DFT results

We ran r²SCAN+rVV10//rev-vdW-DF2 on the surface reaction NbCl5(ads) + SiH3(ads) → NbCl4(ads) + SiH3Cl(ads) on Si-terminated NbSi2(10-12) (remark: this method puts whole depositions too far uphill) and found that its energy of reaction with all species adsorbed separately is -0.04 eV.

When the BCl2⁺ + H2O + 2e⁻ channel in electron ionization of gas-phase BCl2(OH2) is calculated with ωB97M-V//ωB97X-D3(BJ) (remark: not checked against measurements), the thermochemical reaction threshold ΔE(0 K) is 7.53 eV.

We ran DFT-PBEsol on an ordered alloy with Sn substituting for 1 of 2 Ge atoms in Ge in Fd-3m, No. 227 (neutral GeSn supercell, space group F-43m, (111)[11-2] shear, all other stress components relaxed) and found that its shear force per unit deformed area at 1.4% shear strain is 0.34 GPa, its shear force per unit deformed area at 3.5% shear strain is 0.83 GPa, its shear force per unit deformed area at 7% shear strain is 1.57 GPa, its shear force per unit deformed area at 10.5% shear strain is 2.20 GPa, its shear force per unit deformed area at 14% shear strain is 2.66 GPa and its shear force per unit deformed area at 17.5% shear strain is 2.99 GPa.

We ran LAK ΔSCF on r²SCAN geometries on a Ga atom (with a share of the trapped electrons; neighbours O at 1.89 and 1.95 Å; H at 1.62 Å; nearest metal In at 2.61 Å; 1.59 Å from the defect) at an O vacancy holding one H (charge -1; as H on metal; the missing O was bonded to 1 In, 1 Ga and 1 Zn; nearest metals In at 1.5 Å, Ga at 1.6 Å, Ga at 2.6 Å, Ga at 3.5 Å and Ga at 3.6 Å) in amorphous InGaZnO4 (remark: not checked against measurements; a learned potential made the glass; the structure isn't a minimum in HSE06; metals trap two of the electrons, and in HSE06 such forms are almost never as stable as charge +1; without the cell's charged background, about 0.2 eV higher per unit of positive charge) and found that its ΔBE(Ga 2p) relative to the Ga mean in the defect-free film is -0.62 eV.

When off-center substitutional F at the Cu site in Cu-Al compound CuAl2 in I4/mcm, No. 140 is calculated with r²SCAN + defect scattering theory (remark: not checked against measurements), the direction-averaged residual resistivity per atomic percent in the dilute limit is 8.01 μΩ cm per at.%, the specific residual resistivity along the a axis (dilute limit) is 8.32 μΩ cm per at.% and the dilute-limit defect resistivity per at.% for current along c is 7.40 μΩ cm per at.%.

When substitutional Mn on the Co site in cobalt silicide CoSi2 in Fm-3m, No. 225 is calculated with PBEsol + defect scattering theory (remark: not checked against measurements; the functionals differ widely), the dilute-limit defect resistivity per at.% is 5.82 μΩ cm per at.%.

When a C atom (bonded to H and 2 O) of intact adsorbed HCOOH on clean (100)-oriented TiN surface (at a coverage of 0.86/nm²) is calculated with r²SCAN ΔSCF on r²SCAN+rVV10 geometries (remark: its lab check passed, but had no case like this; at best metastable, as a reacted form is lower), the binding energy Eb of the carbon 1s level with respect to the Fermi energy after calibration to one experimental line is 287.54 eV.

When the second transition state in the aqueous cleavage of the Si-O bond of Si(OH)2F-OSiH3 (a cluster model of SiO2) by acetic acid (3 further explicit waters, etchant at 1 mol/L, associative path; at this point: H transfer) is calculated with ωB97M-V/SMD//B3LYP-D4, the WBI of the Si–O bond to the leaving group is 0.45, the IAO net charge q(Si) of the central atom is 1.92 e and the IAO charge on the leaving O is -0.89 e.

When NF3 adsorbate on the clean (111) surface of platinum (molecular adsorbate, areal density 0.94 nm⁻²) is calculated with r²SCAN+rVV10 (remark: at best metastable, as a reacted form is lower in r2SCAN+rVV10), the q_ads (Bader, net) is 0.00 e and the work function change upon adsorption is -0.36 eV.

When Mg in place of one Ta atom 4.6 Å below the Ta(110) surface is calculated with RPBE on rescaled rev-vdW-DF2 geometries (remark: the same calculation in rev-vdW-DF2 missed its lab check on pure metals), the substitution energy E_sub (Mg on the Ta site, elemental solid reference states) is 1.02 eV.

When Ni2TaAl in Fm-3m ((001) top surface, current along [110], single crystal with fully diffuse surfaces) is calculated with RPBE + a Boltzmann size-effect model (remark: not checked against measurements; its bulk resistivity comes from a calculation that missed its lab check; the lattice has imaginary phonons at 295 K in one or more functionals), the thin-film resistivity at 295 K and 5 nm thickness is 70.7 μΩ-cm, the thin-film resistivity at 295 K and 10 nm thickness is 66.2 μΩ-cm and the thin-film resistivity at 295 K and 20 nm thickness is 64.0 μΩ-cm.

When Co segregated at the Σ5 (310)[001] symmetric tilt grain boundary in fcc Cu (0.81 nm² per solute atom) is calculated with DFT-PBEsol (remark: the same calculation in r2SCAN missed its lab check), the segregation energy at the most stable site, relative to a substitutional site in bulk Cu (negative = favorable segregation) is 0.17 eV.

We ran B2GP-PLYP-D3(BJ)//ωB97X-D3(BJ) on the gas-phase dissociation WO2(NH2)2 → WO(NH2)2 + O (remark: not checked against measurements) and found that its BDE(0 K) is 7.33 eV.

When the second intermediate of Si-O bond breaking in the aqueous etching of SiO2 by H2SO4 (modeled with the SiF3-OSiH3 cluster) (3 further explicit waters, etchant at 1 mol/L, its parts already together, associative path; at this point: adduct) is calculated with ωB97M-V/SMD//B3LYP-D4, the WBI of the Si–O bond to the leaving group is 0.41, the IAO net charge q(Si) of the central atom is 2.04 e and the IAO charge on the leaving O is -0.84 e.

We ran rev-vdW-DF2 on Ir(CH2CHCH2)2 adsorbed on Ir(211) and found that its minimum Ir-Ir bond length between adsorbate and surface is 2.63 Å, its closest C(ads)–Ir(surf) contact is 2.09 Å, its longest intra-adsorbate C-C bond length is 1.49 Å and its longest Ir–C bond in the adsorbed species is 2.20 Å.

We ran DFT-PBEsol on In-doped wurtzite AlN with In on 8.33% of cation sites ((0001) film, εxx = εyy = +2%, single SQS cell (Al44In4N48), single ferroelectric domain) (remark: not checked against measurements) and found that its 33 component of the piezoelectric stress tensor e is 1.89 C/m2, its 31 component of the piezoelectric stress tensor e is -0.52 C/m2, its 15 component of the piezoelectric stress tensor e is -0.23 C/m2 and its effective piezoelectric stress coefficient e31,f of a clamped film is -1.19 C/m2.

When the gas-phase dissociative ionization e⁻ + SbO(OH) → Sb(OH) + O⁺ + 2 e⁻ is calculated with CCSD(T)//ωB97X-D3(BJ) (remark: not checked against measurements), the thermochemical reaction threshold ΔE(0 K) is 18.37 eV.

We ran RPBE//rev-vdW-DF2 on the reaction AlH2(acac)* → AlH(acac)* + H* on Ni(111) (acac: acetylacetonate) (remark: this method puts whole depositions too far uphill; a bond is so stretched that an adsorbate may be little more than its pieces; a pose with a barely broken bond is lower) and found that its energy of reaction with all species adsorbed separately is -1.61 eV.

We ran rev-vdW-DF2 on SiHCl2(a) → SiHCl(a) + Cl(a) on the Si-terminated (111) face of TiSi2, Strukturbericht C54 and found that its dTS(Cl-Si), breaking bond is 2.88 Å, its ν‡ (magnitude of the imaginary frequency, fixed slab) is 49 1/cm, its q_Bader(ads) at the TS is -0.77 e and its ZPVE correction to the forward barrier height is -0.02 eV.

When the etch step NF3(g) → F (on 1 Si) + NF2 (on 1 Si) (NF3 breaking its N-F bond) on unpassivated Si(100) surface, p(2×2) reconstruction with buckled dimers (1.18 nm² surface cell) is calculated with rev-vdW-DF2//r²SCAN+rVV10 (remark: not checked against measurements; its electronic state is in doubt), the reaction energy ΔE = E(product) − E(separated reactants), most favorable site found is -4.36 eV.

When HfNiGe in Pnma (axes b < a < c) is calculated with DFT-r2SCAN, the a is 6.490 Å, the lattice constant b is 3.849 Å and the c is 7.269 Å. In the lab, it shows a = 6.5, b = 3.81, c = 7.29 Å (quoted from experiment, on the paper's own axes).

When a C interstitial defect in zinc-blende SiGe (an ordered alloy, charge 0, C2v symmetry, local vibrational mode: the 3rd highest of 3, mostly of atoms other than the defect's C) is calculated with HSE06 at r²SCAN's lattice, the harmonic frequency calculated in the 64-atom host supercell with one k-point is 488 1/cm.

We ran LC-ωPBE-D3(BJ)/SMD//B3LYP-D4 with no outer waters on the aqueous conversion of [Ba(C5H7O2)(H2O)7]⁺ (distorted tricapped trigonal prismatic, singlet, ligand bound by 2 carbonyl O) to [Ba(C5H7O2)(H2O)5]⁺ (capped octahedral, singlet, ligand bound by 2 carbonyl O) (balanced by liquid water; ligand, in any protonation state: acetylacetonate) (remark: not checked against measurements) and found that its standard Gibbs energy change (ΔG°, 25 °C) is -8.8 kJ mol⁻¹.

We ran DD-r²SCAN on substitutional Hg on the Si site in quartz (SiO2) in P3221, No. 154 (net spin moment: 1 μB for charge +1, 0 μB for charge 0) (remark: it has rearranged away from the named sites; the same atoms are lower as another defect; such values missed their lab check) and found that its Eem^vert (e⁻ capture, initial q = +1) is 6.83 eV, its vertical excitation energy from the defect level to the CBM, initial charge state 0 is 9.42 eV, its photon energy of vertical emission on hole capture at charge 0, if radiative is 1.16 eV and its Franck-Condon photoionization energy for hole release from charge +1 is 3.75 eV.